Relaxed structures from a DFT study of Cd on W's site in WO3 (P21/c)

They can include metastable forms and reference structures, such as a clean host or a free molecule. Learned potentials proposed many of the starting structures, and made any amorphous part.

A periodic cell (CdO48W15, charge -4), relaxed in r2SCAN with forces of up to 0.34 eV/Å left:
64
Lattice="0 -10.3897 0 10.5708 0 0.0118 5.0934 -5.1948 7.7434" pbc="T T T"
O 3.868 -6.897 0.014
O 9.359 -6.883 0.022
O 2.442 -10.887 1.47
O 9.995 -10.229 1.514
O 7.698 -5.357 1.611
O 5.014 -4.946 1.619
O 4.968 -10.124 1.744
W 6.541 -9.205 1.675
O 2.377 -5.475 1.696
O 10.287 -4.923 1.723
W 1.297 -4.007 1.674
O 7.573 -10.661 1.755
Cd 1.255 -9.119 1.769
W 6.54 -3.9 1.804
O 8.096 -8.041 2.139
O 5.582 -7.498 2.126
W 3.814 -11.736 2.2
W 9.321 -11.717 2.213
W 4.002 -6.567 2.232
W 9.166 -6.544 2.23
O 2.847 -2.948 2.235
O 8.091 -2.768 2.193
O 10.831 -2.379 2.172
O 5.451 -2.347 2.193
O 3.017 -8.003 2.387
O 10.719 -7.351 2.384
O 6.515 -9.379 3.827
O 6.511 -4.251 3.79
O 11.801 -4.23 3.847
O 3.718 -11.274 3.921
O 9.321 -11.295 3.947
O 3.994 -6.069 3.938
O 8.967 -6.116 3.94
O 11.795 -9.655 4.09
O 7.642 -12.735 5.332
O 4.832 -13.177 5.354
O 4.914 -8.033 5.549
O 10.173 -8.013 5.504
O 12.89 -7.585 5.503
W 6.43 -14.076 5.636
O 10.202 -13.227 5.584
O 12.842 -12.771 5.597
W 6.461 -9.021 5.551
O 7.569 -7.591 5.596
W 11.751 -3.832 5.564
W 11.726 -8.975 5.69
O 5.376 -10.616 6.001
O 7.962 -10.207 6.022
O 10.658 -5.423 5.995
W 9.136 -11.627 6.064
W 14.411 -11.608 6.065
W 9.113 -6.397 6.055
W 14.441 -6.417 6.056
O 5.357 -5.403 6.09
O 7.975 -5.005 6.096
O 13.252 -5.006 6.051
O 10.615 -10.611 6.243
O 13.274 -10.207 6.218
O 6.402 -13.743 7.381
O 11.684 -14.036 7.677
O 6.433 -8.819 7.683
O 11.693 -8.692 7.745
O 9.173 -6.885 7.742
O 14.322 -6.916 7.735

A periodic cell (CdO48W15, charge -2), relaxed in r2SCAN with forces of up to 0.24 eV/Å left:
64
Lattice="0 -10.3897 0 10.5708 0 0.0118 5.0934 -5.1948 7.7434" pbc="T T T"
O 4.14 -1.681 0.021
O 9.274 -6.68 0.111
O 10.023 -10.266 1.483
O 2.493 -10.814 1.558
Cd 1.201 -9.075 1.646
O 7.637 -5.325 1.646
O 4.998 -4.914 1.58
W 6.521 -3.846 1.613
O 7.591 -10.661 1.722
W 6.575 -9.195 1.698
O 2.38 -5.451 1.652
W 1.306 -3.996 1.685
O 10.268 -4.897 1.837
O 4.995 -10.135 1.875
O 8.076 -8.003 2.116
W 3.849 -11.722 2.235
W 9.315 -11.735 2.19
O 2.96 -7.957 2.198
O 5.568 -7.505 2.162
W 4.015 -6.555 2.199
O 2.86 -2.926 2.177
O 8.071 -2.796 2.154
O 5.489 -2.352 2.183
O 10.827 -2.379 2.208
W 9.15 -6.486 2.275
O 10.66 -7.37 2.397
O 6.442 -4.268 3.816
O 9.27 -11.309 3.924
O 11.852 -9.632 3.942
O 6.611 -9.368 3.859
O 3.969 -6.085 3.918
O 11.908 -4.217 3.879
O 3.809 -11.473 4.018
O 8.911 -6.101 4.005
O 7.708 -12.836 5.36
O 10.163 -8.048 5.436
O 12.881 -7.56 5.421
O 10.276 -13.21 5.537
W 11.796 -8.988 5.543
O 4.908 -8.066 5.488
W 6.705 -3.922 5.518
W 6.46 -9.027 5.574
W 11.793 -3.841 5.59
O 12.936 -12.789 5.685
O 7.564 -7.575 5.697
O 4.947 -13.345 5.97
W 9.201 -11.59 6.028
O 5.396 -10.646 5.999
O 7.985 -10.229 6.044
W 14.481 -6.422 6.038
O 10.662 -5.447 5.963
W 14.383 -11.546 6.132
O 10.699 -10.596 6.141
W 9.216 -6.539 6.052
O 5.439 -5.475 6.086
O 13.286 -5.024 6.097
O 13.312 -10.102 6.159
O 8.02 -4.983 6.218
O 5.866 -13.472 7.135
O 11.667 -8.636 7.623
O 11.624 -14.069 7.691
O 9.077 -12.065 7.717
O 6.358 -8.832 7.69
O 14.347 -6.971 7.696

A periodic cell (CdO48W15), relaxed in r2SCAN with forces of up to 0.28 eV/Å left:
64
Lattice="0 -10.3897 0 10.5708 0 0.0118 5.0934 -5.1948 7.7434" pbc="T T T"
O 9.439 -6.893 0.032
O 3.878 -6.755 0.077
O 2.483 -10.705 0.943
O 7.654 -5.359 1.458
O 9.976 -10.191 1.589
W 1.172 -3.905 1.65
W 6.59 -3.918 1.573
O 4.904 -10.086 1.735
W 6.483 -9.095 1.659
O 5.003 -4.85 1.657
O 10.22 -4.921 1.741
O 7.497 -10.592 1.753
O 2.384 -5.263 1.764
Cd 11.77 -9.14 1.94
O 2.661 -2.616 2.045
O 8.04 -7.967 2.106
O 5.493 -7.458 2.13
W 3.958 -11.724 2.173
W 9.166 -11.637 2.227
O 7.945 -2.771 2.184
O 10.643 -2.357 2.154
O 2.881 -7.856 2.309
W 3.936 -6.461 2.25
W 9.159 -6.513 2.269
O 5.401 -2.356 2.31
O 10.663 -7.364 2.474
O 6.463 -9.288 3.815
O 6.56 -4.384 3.795
O 11.765 -4.076 3.823
O 3.711 -11.293 3.873
O 9.109 -11.342 3.977
O 11.901 -9.827 4.036
O 8.867 -6.052 3.967
O 3.988 -6.019 3.977
O 4.89 -13.238 5.424
O 10.251 -8.059 5.355
O 12.918 -7.647 5.423
W 6.376 -3.886 5.435
W 6.392 -8.975 5.538
W 11.667 -3.756 5.543
O 10.143 -13.163 5.581
O 12.858 -12.76 5.636
W 11.868 -9.105 5.611
O 4.907 -7.935 5.569
O 7.602 -7.596 5.631
O 7.525 -12.928 5.717
O 5.331 -10.604 5.931
O 10.581 -5.389 5.915
O 7.873 -10.221 6.024
W 9.275 -6.645 5.987
O 13.15 -5.016 6.027
W 14.424 -11.653 6.088
W 9.083 -11.564 6.114
W 14.348 -6.367 6.076
O 10.577 -10.559 6.198
O 13.28 -10.221 6.284
O 5.306 -5.298 6.251
O 7.867 -5.084 6.36
O 11.641 -8.593 7.624
O 8.031 -14.92 7.735
O 11.603 -13.99 7.664
O 6.298 -8.811 7.654
O 9.348 -6.971 7.695
O 14.184 -6.848 7.743

A periodic cell (CdO48W15, charge +2), relaxed in r2SCAN with forces of up to 0.31 eV/Å left:
64
Lattice="0 -10.3897 0 10.5708 0 0.0118 5.0934 -5.1948 7.7434" pbc="T T T"
O 3.011 -9.705 0.014
O 9.142 -1.787 0.025
O 3.833 -6.861 0.128
O 9.461 -6.851 0.061
O 2.564 -10.597 1.05
O 9.406 -10.092 1.537
O 7.659 -5.367 1.501
O 7.94 -10.4 1.562
O 4.942 -4.95 1.606
W 6.472 -4.031 1.586
O 5.25 -10.235 1.705
W 6.522 -8.836 1.692
O 2.331 -5.318 1.712
W 1.28 -3.828 1.652
O 10.249 -4.816 1.791
Cd 11.627 -9.254 1.945
O 2.735 -2.64 2.049
W 4.074 -11.711 2.156
O 8.04 -7.852 2.166
O 5.41 -7.481 2.179
O 10.765 -2.198 2.161
W 9.121 -11.881 2.316
W 3.752 -6.509 2.276
W 9.262 -6.38 2.288
O 7.951 -2.837 2.26
O 2.81 -7.955 2.401
O 10.666 -7.412 2.394
O 5.43 -2.458 2.371
O 3.773 -11.249 3.818
O 6.576 -9.337 3.788
O 6.517 -4.458 3.798
O 11.801 -4.096 3.826
O 9.068 -11.437 4.006
O 11.78 -9.856 4.03
O 3.878 -6.026 3.968
O 8.995 -5.998 3.995
O 4.929 -13.228 5.44
O 10.271 -8.042 5.405
O 12.931 -7.723 5.448
W 6.367 -3.936 5.442
W 6.445 -8.976 5.504
O 4.968 -7.924 5.503
W 11.715 -3.763 5.544
O 10.199 -13.163 5.594
O 12.933 -12.802 5.602
W 11.838 -9.158 5.617
O 7.652 -7.605 5.606
O 7.564 -13.011 5.702
O 5.321 -10.564 5.932
W 9.304 -6.625 6.041
O 10.589 -5.36 6.012
W 14.458 -11.653 6.113
O 7.855 -10.279 6.066
W 14.334 -6.436 6.12
O 13.127 -5.084 6.119
W 9.063 -11.629 6.177
O 10.532 -10.584 6.252
O 13.241 -10.276 6.265
O 5.269 -5.32 6.26
O 7.828 -5.138 6.44
O 11.658 -13.821 7.702
O 6.34 -8.761 7.669
O 11.615 -8.646 7.667
O 9.356 -6.988 7.746

A periodic cell (CdO48W15, charge +4, atomic moments summing to 1.7 μB), relaxed in r2SCAN with forces of up to 0.54 eV/Å left:
64
Lattice="0 -10.3897 0 10.5708 0 0.0118 5.0934 -5.1948 7.7434" pbc="T T T"
O 9.069 -1.579 0.046
O 9.583 -6.922 0.094
O 3.897 -6.723 0.201
O 2.396 -10.981 1.377
O 7.512 -5.433 1.573
O 5.048 -4.805 1.62
O 9.906 -9.994 1.732
W 6.375 -9.28 1.703
O 10.261 -4.977 1.734
W 11.568 -3.72 1.698
W 6.661 -3.571 1.702
O 7.433 -10.789 1.819
Cd 1.28 -9.315 1.818
O 4.839 -10.181 1.862
O 8.019 -8.082 1.924
O 2.235 -5.525 1.881
W 8.87 -6.489 1.95
O 10.712 -2.18 2.042
O 2.831 -3.114 2.055
W 3.703 -1.472 2.15
O 5.476 -7.563 2.204
W 4.263 -6.277 2.171
O 5.521 -2.29 2.202
W 9.121 -11.466 2.281
O 1.557 -6.643 2.296
O 8.215 -2.879 2.281
O 2.495 -7.597 2.432
O 9.172 -6.41 3.682
O 6.498 -4.344 3.717
O 6.521 -9.327 3.815
O 11.678 -3.949 3.826
O 3.604 -11.568 3.893
O 4.026 -6.016 3.897
O 9.142 -11.338 4.046
O 11.861 -9.763 4.008
O 12.919 -7.633 5.39
O 4.951 -13.329 5.516
W 6.4 -8.977 5.535
O 10.306 -8.131 5.515
W 6.47 -4.272 5.46
W 11.995 -9.216 5.636
O 4.892 -7.994 5.579
O 7.611 -7.624 5.601
W 11.618 -3.765 5.575
O 10.069 -13.131 5.676
O 12.835 -12.82 5.817
O 10.609 -5.42 5.824
O 5.35 -10.674 5.868
O 7.985 -5.094 5.894
W 4.01 -11.861 6.025
W 9.317 -6.701 5.968
O 13.163 -5.019 5.973
O 7.456 -12.899 6.069
O 7.92 -10.239 6.064
W 14.223 -6.458 6.082
O 5.342 -5.505 6.135
W 9.207 -11.482 6.213
O 13.348 -10.281 6.197
O 10.69 -10.545 6.374
O 6.903 -13.4 7.175
O 11.469 -14.196 7.714
O 6.295 -8.841 7.685
O 11.849 -8.552 7.712
O 9.285 -6.907 7.696

A periodic cell (CdO48W15, charge -3, atomic moments summing to 0.9 μB), relaxed in r2SCAN with forces of up to 0.38 eV/Å left:
64
Lattice="0 -10.3897 0 10.5708 0 0.0118 5.0934 -5.1948 7.7434" pbc="T T T"
O 3.865 -6.909 0.032
O 9.344 -6.857 0.031
O 6.592 -3.533 0.016
O 4.053 -1.684 0.004
O 2.471 -10.838 1.498
O 9.888 -10.138 1.475
O 7.682 -5.358 1.629
O 4.954 -4.963 1.593
O 7.695 -10.597 1.72
O 5.068 -10.159 1.723
W 6.558 -9.128 1.675
O 2.346 -5.488 1.695
O 10.275 -4.857 1.721
W 1.304 -3.988 1.668
Cd 1.208 -9.152 1.83
W 6.462 -3.973 1.829
O 5.568 -7.505 2.131
O 10.856 -2.292 2.126
W 9.262 -11.794 2.226
W 3.832 -11.741 2.192
O 8.117 -7.999 2.177
W 3.941 -6.604 2.212
W 9.189 -6.505 2.231
O 2.862 -2.938 2.24
O 8.116 -2.791 2.218
O 5.479 -2.345 2.174
O 10.752 -7.307 2.322
O 3.016 -8.074 2.358
O 6.541 -9.394 3.818
O 6.478 -4.248 3.77
O 11.789 -4.213 3.835
O 3.77 -11.284 3.908
O 9.292 -11.348 3.943
O 3.932 -6.103 3.911
O 9.038 -6.092 3.949
O 11.773 -9.642 4.097
O 4.833 -13.189 5.379
O 7.617 -12.751 5.37
W 6.479 -9.025 5.538
O 4.915 -8.046 5.536
O 10.168 -8.014 5.528
O 12.872 -7.581 5.525
O 10.2 -13.236 5.597
O 12.849 -12.765 5.578
O 7.573 -7.587 5.576
W 11.768 -3.833 5.556
W 6.418 -14.089 5.675
W 11.718 -8.977 5.715
O 5.385 -10.616 6.005
O 7.971 -10.215 6.024
O 5.358 -5.431 6.04
O 10.669 -5.413 6.033
O 13.259 -5.006 6.045
W 9.14 -11.646 6.078
W 14.418 -11.601 6.071
W 9.121 -6.389 6.058
W 14.44 -6.44 6.052
O 7.974 -5.003 6.071
O 10.616 -10.631 6.238
O 13.283 -10.2 6.194
O 6.371 -13.82 7.42
O 11.717 -13.982 7.686
O 6.456 -8.804 7.686
O 14.337 -6.917 7.739

A periodic cell (CdO48W15, charge -1, atomic moments summing to 0.9 μB), relaxed in r2SCAN with forces of up to 0.28 eV/Å left:
64
Lattice="0 -10.3897 0 10.5708 0 0.0118 5.0934 -5.1948 7.7434" pbc="T T T"
O 4.157 -1.688 0.035
O 9.287 -6.66 0.121
O 9.885 -10.211 1.424
O 4.96 -4.937 1.55
O 2.564 -10.742 1.574
W 6.454 -3.908 1.604
O 7.734 -10.586 1.699
Cd 1.154 -9.108 1.652
W 6.59 -9.093 1.689
O 2.36 -5.455 1.661
O 7.645 -5.303 1.651
W 1.318 -3.97 1.672
O 5.129 -10.188 1.822
O 10.272 -4.843 1.837
O 8.086 -7.942 2.141
O 5.538 -7.516 2.133
O 10.853 -2.287 2.127
W 9.247 -11.822 2.226
W 3.877 -11.728 2.233
O 2.924 -7.995 2.246
W 3.938 -6.581 2.199
O 2.866 -2.906 2.167
O 8.072 -2.809 2.217
O 5.514 -2.371 2.207
W 9.189 -6.445 2.288
O 10.683 -7.35 2.388
O 6.625 -9.358 3.835
O 6.417 -4.3 3.817
O 9.276 -11.36 3.936
O 11.791 -9.658 3.938
O 3.952 -6.103 3.904
O 11.889 -4.178 3.852
O 3.841 -11.454 4.001
O 8.95 -6.065 4.011
O 7.709 -12.869 5.354
O 10.169 -8.038 5.446
O 12.884 -7.598 5.413
W 11.775 -9.007 5.539
O 4.919 -8.069 5.482
W 6.69 -3.946 5.517
O 10.284 -13.215 5.569
W 6.473 -9.023 5.552
W 11.806 -3.834 5.572
O 12.964 -12.798 5.654
O 7.585 -7.584 5.686
O 4.955 -13.356 5.991
O 5.397 -10.638 5.988
O 7.976 -10.253 6.029
O 10.667 -5.429 5.987
W 9.184 -11.616 6.056
W 14.391 -11.539 6.142
W 9.221 -6.521 6.071
W 14.465 -6.45 6.051
O 5.416 -5.488 6.096
O 13.269 -5.047 6.075
O 10.67 -10.605 6.173
O 13.292 -10.127 6.155
O 8.001 -5.007 6.24
O 5.9 -13.47 7.161
O 11.659 -8.642 7.637
O 11.687 -14.01 7.69
O 9.027 -12.092 7.742
O 6.384 -8.836 7.681
O 14.312 -7 7.703

A periodic cell (CdO48W15, charge +1, atomic moments summing to 0.9 μB), relaxed in r2SCAN with forces of up to 0.26 eV/Å left:
64
Lattice="0 -10.3897 0 10.5708 0 0.0118 5.0934 -5.1948 7.7434" pbc="T T T"
O 6.822 -8.827 0.023
O 4.099 -1.804 0.039
O 9.848 -8.362 0.063
O 3.78 -6.95 0.129
O 9.153 -1.697 0.08
O 2.608 -10.688 1.477
O 7.683 -5.411 1.609
O 4.97 -5.096 1.56
O 5.32 -10.332 1.693
W 6.398 -4.05 1.654
W 1.412 -3.811 1.73
O 8.178 -10.425 1.811
W 6.756 -8.929 1.773
O 2.35 -5.42 1.842
O 10.286 -4.797 1.766
W 4.042 -11.609 1.906
Cd 11.68 -9.256 2.016
O 10.816 -2.147 2.023
O 5.46 -7.658 2.085
O 2.833 -2.794 2.246
O 8.093 -7.824 2.274
W 3.8 -6.633 2.268
O 8.033 -2.947 2.339
O 5.461 -2.547 2.271
W 9.086 -1.554 2.316
O 10.626 -7.397 2.429
W 9.302 -6.241 2.357
O 2.873 -8.076 2.467
O 3.838 -11.215 3.832
O 6.56 -9.427 3.835
O 6.497 -4.467 3.815
O 11.719 -4.137 3.866
O 9.227 -11.566 4.037
O 4.016 -6.195 3.964
O 11.663 -9.793 4.091
O 9.071 -5.877 4.07
O 4.909 -13.226 5.319
O 12.937 -12.835 5.549
O 10.196 -7.968 5.494
O 12.917 -7.725 5.513
O 7.645 -7.621 5.534
W 6.364 -3.91 5.462
O 7.582 -12.973 5.601
W 3.855 -11.508 5.611
W 6.629 -9.109 5.572
W 11.884 -3.905 5.602
W 11.649 -9.033 5.67
O 4.987 -8.075 5.689
O 10.263 -13.266 5.797
O 5.364 -10.63 6.006
O 7.936 -10.322 6.014
O 13.21 -5.139 5.966
W 14.473 -6.618 6.108
W 9.107 -6.362 6.082
W 9.186 -11.808 6.176
O 13.247 -10.293 6.187
O 5.292 -5.411 6.166
O 10.604 -5.385 6.152
O 10.533 -10.62 6.314
O 7.847 -5.082 6.304
O 5.719 -13.635 7.695
O 14.5 -12.264 7.709
O 6.568 -8.823 7.728
O 11.667 -8.721 7.707

A periodic cell (CdO48W15, charge +3, atomic moments summing to 0.8 μB), relaxed in r2SCAN with forces of up to 0.40 eV/Å left:
64
Lattice="0 -10.3897 0 10.5708 0 0.0118 5.0934 -5.1948 7.7434" pbc="T T T"
O 3.846 -6.831 0.132
O 9.461 -6.846 0.056
O 9.171 -1.715 0.104
O 2.567 -10.617 1.025
O 9.252 -10.011 1.538
O 7.624 -5.406 1.532
O 7.95 -10.385 1.6
O 4.892 -4.914 1.599
W 6.447 -4.056 1.593
W 1.259 -3.838 1.649
O 5.182 -10.177 1.73
W 6.413 -8.755 1.715
O 2.275 -5.371 1.704
O 10.239 -4.821 1.796
Cd 11.752 -9.199 1.942
O 2.78 -2.706 2.025
W 4.084 -11.739 2.132
O 8.015 -7.871 2.16
O 5.42 -7.362 2.19
O 10.826 -2.196 2.204
O 10.65 -7.447 2.343
W 3.705 -6.438 2.312
W 9.237 -6.414 2.274
O 8.047 -2.955 2.299
O 5.513 -2.423 2.324
W 9.146 -1.591 2.283
O 2.895 -7.959 2.441
O 3.761 -11.305 3.795
O 6.554 -9.325 3.763
O 6.511 -4.466 3.793
O 11.813 -4.105 3.828
O 9.064 -11.411 3.929
O 11.811 -9.828 4.012
O 3.839 -5.973 4.007
O 8.992 -6.028 3.986
O 10.294 -8.041 5.407
W 6.396 -3.949 5.438
O 4.954 -13.238 5.47
W 6.44 -8.977 5.488
O 4.968 -7.9 5.524
O 12.95 -7.712 5.504
W 11.7 -3.764 5.542
O 10.198 -13.13 5.565
O 12.941 -12.824 5.619
W 11.874 -9.185 5.621
O 7.663 -7.635 5.606
O 7.585 -13.009 5.676
O 5.303 -10.56 5.914
O 7.831 -10.288 6.044
W 9.324 -6.65 6.021
O 10.581 -5.347 5.989
W 14.475 -11.689 6.099
W 14.333 -6.422 6.143
W 9.06 -11.62 6.181
O 10.522 -10.567 6.218
O 13.126 -5.079 6.15
O 13.237 -10.296 6.251
O 5.271 -5.313 6.262
O 7.826 -5.151 6.448
O 8.123 -14.932 7.741
O 11.607 -13.831 7.713
O 6.315 -8.767 7.672
O 11.638 -8.669 7.68
O 9.365 -6.972 7.743

A periodic cell (CdO48W15), relaxed in r2SCAN with forces of up to 0.31 eV/Å left:
64
Lattice="0 -10.3897 0 10.5708 0 0.0118 5.0934 -5.1948 7.7434" pbc="T T T"
O 3.799 -6.938 0.106
O 4.101 -1.747 0.061
O 9.184 -1.658 0.098
O 2.573 -10.767 1.525
O 7.674 -5.401 1.604
O 4.944 -5.078 1.576
O 5.275 -10.298 1.746
W 6.725 -8.975 1.749
O 10.294 -4.846 1.746
W 6.397 -4.068 1.683
W 1.401 -3.859 1.72
O 8.096 -10.456 1.797
O 2.343 -5.466 1.826
Cd 11.699 -9.22 1.893
O 10.807 -2.208 2.025
W 4.012 -11.624 2.068
O 5.485 -7.626 2.078
O 8.093 -7.86 2.237
O 2.836 -2.846 2.246
W 3.818 -6.653 2.267
W 9.298 -6.315 2.344
O 5.455 -2.523 2.283
W 9.093 -1.555 2.288
O 2.924 -8.121 2.443
O 8.044 -2.945 2.368
O 10.653 -7.414 2.481
O 6.558 -9.403 3.841
O 6.483 -4.429 3.847
O 3.807 -11.247 3.903
O 11.724 -4.155 3.854
O 9.264 -11.509 3.994
O 3.99 -6.213 3.966
O 9.041 -5.912 4.041
O 11.701 -9.718 4.063
O 4.897 -13.199 5.267
O 7.603 -12.905 5.548
O 10.182 -7.963 5.505
W 6.361 -3.833 5.51
O 12.913 -12.829 5.569
W 6.618 -9.086 5.573
O 12.914 -7.707 5.554
O 7.626 -7.588 5.56
W 11.867 -3.913 5.59
W 11.639 -9.01 5.658
O 4.977 -8.071 5.691
O 10.255 -13.248 5.756
W 3.844 -11.53 5.771
O 5.362 -10.605 6.011
O 7.953 -10.291 5.999
O 13.206 -5.132 5.966
W 14.481 -6.588 6.108
W 9.085 -6.348 6.131
O 5.294 -5.424 6.118
O 10.606 -5.376 6.119
W 9.188 -11.785 6.153
O 13.24 -10.279 6.241
O 10.551 -10.608 6.29
O 7.866 -5.031 6.317
O 5.858 -13.71 7.561
O 11.872 -14.032 7.745
O 14.98 -13.641 7.734
O 14.574 -12.276 7.694
O 6.569 -8.838 7.722
O 11.64 -8.709 7.74

A periodic cell (CdO48W15, charge -2), relaxed in r2SCAN with forces of up to 0.22 eV/Å left:
64
Lattice="0 -10.3897 0 10.5708 0 0.0118 5.0934 -5.1948 7.7434" pbc="T T T"
O 3.866 -6.958 0.033
O 9.393 -6.798 0.021
O 6.582 -3.563 0.019
O 2.538 -10.778 1.52
O 7.985 -10.457 1.538
O 9.426 -10.068 1.452
O 2.293 -5.502 1.646
O 7.669 -5.386 1.626
O 4.908 -5.006 1.575
O 5.255 -10.173 1.717
W 6.586 -8.852 1.688
O 10.303 -4.788 1.742
W 1.405 -3.861 1.654
Cd 11.696 -9.204 1.827
W 6.404 -4.034 1.816
W 3.977 -11.601 2.15
O 5.507 -7.465 2.134
O 10.917 -2.235 2.123
O 8.114 -7.902 2.165
W 3.766 -6.568 2.198
W 9.302 -6.347 2.215
O 2.889 -2.886 2.155
O 8.115 -2.825 2.214
O 5.485 -2.391 2.175
W 9.261 -1.496 2.231
O 10.734 -7.361 2.307
O 2.979 -8.104 2.354
O 6.469 -4.27 3.749
O 6.655 -9.404 3.763
O 11.867 -4.199 3.82
O 9.275 -11.391 3.92
O 3.83 -11.243 3.87
O 3.842 -6.096 3.892
O 9.108 -6.011 3.934
O 11.74 -9.611 4.069
O 4.852 -13.146 5.347
O 7.615 -12.758 5.403
W 6.635 -9.091 5.497
O 4.971 -8.064 5.481
O 10.181 -7.973 5.522
O 7.617 -7.573 5.541
O 10.251 -13.236 5.592
O 12.897 -12.751 5.552
O 12.885 -7.587 5.557
W 11.926 -3.897 5.556
W 6.391 -14.092 5.659
W 11.694 -8.975 5.705
O 5.398 -10.575 5.97
O 7.995 -10.233 5.997
W 3.963 -6.588 6.017
O 5.345 -5.445 5.965
O 10.683 -5.363 6.042
O 13.293 -5.024 6.049
W 9.224 -11.778 6.074
W 14.433 -11.556 6.06
W 9.14 -6.343 6.053
O 7.967 -4.989 6.061
O 10.592 -10.617 6.222
O 13.269 -10.188 6.162
O 6.29 -13.913 7.42
O 11.754 -13.866 7.682
O 6.491 -8.762 7.667
O 14.443 -6.963 7.744
O 9.184 -6.833 7.742

A periodic cell (CdO48W15, charge -3, atomic moments summing to 0.8 μB), relaxed in r2SCAN with forces of up to 0.29 eV/Å left:
64
Lattice="0 -10.3897 0 10.5708 0 0.0118 5.0934 -5.1948 7.7434" pbc="T T T"
O 3.972 -6.851 0.035
O 2.474 -10.862 1.45
O 10.041 -10.236 1.514
O 7.697 -5.324 1.566
O 5.053 -4.914 1.627
W 6.562 -3.85 1.632
O 4.993 -10.125 1.708
W 6.555 -9.198 1.655
Cd 1.284 -9.094 1.682
O 2.414 -5.457 1.702
O 10.304 -4.918 1.682
W 1.308 -4.002 1.653
O 7.603 -10.65 1.753
O 8.102 -8.017 2.134
O 5.603 -7.497 2.12
O 8.102 -2.781 2.145
O 10.838 -2.38 2.142
W 3.83 -11.737 2.17
W 9.325 -11.714 2.195
W 4.03 -6.549 2.232
W 9.171 -6.528 2.2
O 2.865 -2.934 2.217
O 5.491 -2.342 2.155
O 10.717 -7.355 2.314
O 3.028 -7.971 2.371
O 6.524 -9.395 3.815
O 6.549 -4.227 3.793
O 11.813 -4.233 3.827
O 9.283 -11.362 3.941
O 3.753 -11.286 3.896
O 8.994 -6.082 3.91
O 11.815 -9.631 3.965
O 4.051 -6.071 3.951
O 4.816 -13.216 5.355
O 10.185 -8.003 5.41
O 7.608 -12.782 5.486
W 6.574 -9.092 5.545
O 7.599 -7.6 5.548
O 12.91 -7.581 5.46
W 6.34 -3.801 5.514
O 10.224 -13.245 5.608
O 12.841 -12.759 5.557
W 11.698 -8.988 5.564
O 4.97 -8.012 5.58
W 11.845 -3.892 5.552
W 14.385 -11.575 6.03
O 5.37 -10.618 5.976
O 7.989 -10.232 5.988
W 14.467 -6.535 6.025
W 9.109 -6.379 6.025
O 10.666 -5.421 5.977
O 13.282 -5.017 6.003
W 9.205 -11.729 6.056
O 10.631 -10.592 6.145
O 5.36 -5.349 6.147
O 7.952 -5.016 6.095
O 13.267 -10.17 6.152
O 6.531 -13.541 7.357
O 11.681 -8.637 7.639
O 11.726 -14.038 7.66
O 14.403 -12.041 7.729
O 6.475 -8.829 7.662
O 9.181 -6.897 7.702
O 14.313 -6.912 7.722
